At the r²SCAN level, Mg2YSi2 (P4/mmm) (biaxially strained by +0.8% in the (001) plane) shows a lattice constant a of 4.206 Å, a unit-cell parameter c of 5.772 Å, a crystallographic density Dx of 3.150 g cm⁻³, a mean nearest-neighbour distance of 2.643 Å, a minimum first-shell distance around Y of 3.185 Å and a longest Y bond length in the first coordination shell of 3.185 Å.

According to r²SCAN, Bi6WO12 (R-3) has a lattice constant a of 10.45 Å, a unit-cell parameter c of 9.353 Å, a crystallographic density Dx of 9.185 g cm⁻³, a mean nearest-neighbour distance of 2.074 Å and an average distance from Bi to its 7 nearest neighbors of 2.519 Å.

According to r²SCAN, Mg2Y6Ga3Si (I4mm) (biaxially strained by -2.4% in the (001) plane) has a lattice constant a of 5.015 Å, a unit-cell parameter c of 22.57 Å, a crystallographic density Dx of 4.794 g cm⁻³, a mean nearest-neighbour distance of 3.082 Å, a minimum first-shell distance around Y of 3.027 Å and a longest Y bond length in the first coordination shell of 3.606 Å.

According to r²SCAN, ordered SnS0.5Se0.5 (I41/amd) (under an applied pressure of 2 GPa) has a lattice constant a of 5.860 Å, a unit-cell parameter c of 11.70 Å, a crystallographic density Dx of 5.764 g cm⁻³, a mean nearest-neighbour distance of 2.872 Å and an average Sn-site bond length (6 nearest neighbors) of 2.928 Å.

According to r²SCAN, MoPt2-type VPt2 (biaxially strained by -2.25% in the (010) plane) has a lattice constant a of 2.659 Å, a b-axis length of 3.896 Å, a unit-cell parameter c of 8.182 Å, a crystallographic density Dx of 17.29 g cm⁻³, a mean nearest-neighbour distance of 2.659 Å and a minimum first-shell distance around V of 2.659 Å. In experiments on VPt2 (Immm), a = 2.73, b = 3.8, c = 8.323 Å (diffraction, on the paper's own axes).

At the r²SCAN level, WPd4 (I4/m) shows a lattice constant a of 6.215 Å, a unit-cell parameter c of 3.831 Å, a crystallographic density Dx of 13.68 g cm⁻³, a mean nearest-neighbour distance of 2.714 Å and an average distance from Pd to its 12 nearest neighbors of 2.760 Å.

At the HSE level, Rb2AuI (R3m) shows a lattice constant a of 5.048 Å, a unit-cell parameter c of 26.42 Å, a crystallographic density Dx of 4.228 g cm⁻³ and a mean nearest-neighbour distance of 3.622 Å.

At the r²SCAN level, LiScC (F-43m) (-1% [111] uniaxial strain) shows a lattice constant a of 5.312 Å, a crystallographic density Dx of 2.833 g cm⁻³, a mean nearest-neighbour distance of 2.278 Å, a minimum first-shell distance around Li of 2.273 Å, a longest Li bond length in the first coordination shell of 2.309 Å and an average Poisson strain of 0.314 %.

At the r²SCAN level, rock-salt SrTe (Fm-3m) shows a lattice constant a of 6.710 Å, a crystallographic density Dx of 4.731 g cm⁻³, a mean nearest-neighbour distance of 3.355 Å and an average distance from Te to its 6 nearest neighbors of 3.355 Å. In the lab, SrTe (Fm-3m) shows a = 6.66 Å (NaCl type, 298 K) and a density of 4.83 g/cm³ (rock-salt).

According to r²SCAN, Si3Ge7 (R3m) (+2% biaxial strain in the (0001) plane) has a lattice constant a of 4.038 Å, a unit-cell parameter c of 48.15 Å, a crystallographic density Dx of 4.342 g cm⁻³, a mean nearest-neighbour distance of 2.427 Å, a minimum first-shell distance around Ge of 2.401 Å and a longest Ge bond length in the first coordination shell of 2.469 Å.

According to r²SCAN, Ta2NiAl3 (P63/mmc) has a lattice constant a of 5.089 Å, a unit-cell parameter c of 7.801 Å, a crystallographic density Dx of 9.521 g cm⁻³, a mean nearest-neighbour distance of 2.576 Å, a minimum first-shell distance around Ta of 2.835 Å and a longest Ta bond length in the first coordination shell of 3.125 Å.

At the r²SCAN level, IrNi2Cu (P4/mmm) shows a lattice constant a of 2.618 Å, a unit-cell parameter c of 6.839 Å, a crystallographic density Dx of 13.22 g cm⁻³, a mean nearest-neighbour distance of 2.505 Å and an average distance from Ir to its 12 nearest neighbors of 2.573 Å.

According to r²SCAN, Ti2Ag2NiCuZn2 (P-4m2) (remark: doubtful: the k-mesh, or the interpolation on it, may be too coarse) has a lattice constant a of 4.339 Å and a unit-cell parameter c of 6.133 Å.

At the HSE level, Mg2Sc2MoWO8 (C2/m) (remark: not the ground state) shows a lattice constant a of 10.58 Å, a b-axis length of 6.313 Å, a unit-cell parameter c of 5.842 Å, a crystallographic density Dx of 5.556 g cm⁻³, a mean nearest-neighbour distance of 2.013 Å and an angle between the a and c axes of the conventional cell of 123.2 deg.

According to r²SCAN, Hg2SnSiAs4 (I-4) (biaxially strained by +2% in the (001) plane) has a lattice constant a of 6.145 Å, a unit-cell parameter c of 11.29 Å, a crystallographic density Dx of 6.602 g cm⁻³, a mean nearest-neighbour distance of 2.490 Å, a minimum first-shell distance around Sn of 2.639 Å and a longest Sn bond length in the first coordination shell of 2.639 Å.

At the rVV10 level, CrGa2O4 (P-3m1) shows a lattice constant a of 3.212 Å, a unit-cell parameter c of 9.417 Å, a crystallographic density Dx of 5.043 g cm⁻³ and a mean nearest-neighbour distance of 1.954 Å.

At the r²SCAN level, B3N2As (I-4m2) (-2.4% [001] uniaxial strain) shows a lattice constant a of 2.861 Å, a unit-cell parameter c of 11.86 Å, a crystallographic density Dx of 4.633 g cm⁻³, a mean nearest-neighbour distance of 1.700 Å, a minimum first-shell distance around N of 1.651 Å and a longest N bond length in the first coordination shell of 1.656 Å.

At the r²SCAN level, NbIr3 (P63/mmc) shows a lattice constant a of 5.544 Å, a unit-cell parameter c of 4.455 Å, a crystallographic density Dx of 18.75 g cm⁻³, a mean nearest-neighbour distance of 2.735 Å and an average distance from Nb to its 12 nearest neighbors of 2.765 Å. Measurements on NbIr3 (L12, Pm-3m) find a density of 18.8 g/cm³.

According to HSE, Pb4Cd2S3Se3 (C2/m) (+2.25% [010] uniaxial strain) has a lattice constant a of 7.247 Å, a b-axis length of 12.79 Å, a unit-cell parameter c of 7.251 Å, a crystallographic density Dx of 7.354 g cm⁻³, a mean nearest-neighbour distance of 2.845 Å and a minimum first-shell distance around Pb of 2.915 Å.

According to r²SCAN, NbRuIrCo (Pmmm) (-0.8% biaxial strain in the (001) plane) has a lattice constant a of 3.733 Å, a b-axis length of 3.763 Å, a unit-cell parameter c of 3.883 Å, a crystallographic density Dx of 13.55 g cm⁻³, a mean nearest-neighbour distance of 2.650 Å and a minimum first-shell distance around Nb of 2.650 Å.

According to r²SCAN, RaS (P63/mmc) has a lattice constant a of 4.539 Å, a unit-cell parameter c of 7.990 Å, a crystallographic density Dx of 6.013 g cm⁻³, a mean nearest-neighbour distance of 3.295 Å and an average distance from S to its 6 nearest neighbors of 3.295 Å. In the lab, RaS (Fm-3m) shows a density of 6.03 g/cm³.

At the r²SCAN level, Ba2AlTaO6 (Fm-3m) shows a lattice constant a of 7.974 Å, a crystallographic density Dx of 7.580 g cm⁻³ and a mean nearest-neighbour distance of 2.149 Å.

According to r²SCAN, LuFCl2 (C2/c) has a lattice constant a of 8.720 Å, a b-axis length of 5.691 Å, a unit-cell parameter c of 6.669 Å, a crystallographic density Dx of 5.640 g cm⁻³, a mean nearest-neighbour distance of 2.433 Å and an angle between the a and c axes of the conventional cell of 109.5 deg.

According to r²SCAN, CdS (P42/mnm) (-3.6% [110] uniaxial strain) has a lattice constant a of 7.033 Å, a unit-cell parameter c of 4.258 Å, a crystallographic density Dx of 4.561 g cm⁻³, a mean nearest-neighbour distance of 2.509 Å, a minimum first-shell distance around S of 2.501 Å and a longest S bond length in the first coordination shell of 2.579 Å. Experiment gives unstrained CdS (wurtzite, zincblende) a density of 4.82 g/cm³ (300 K).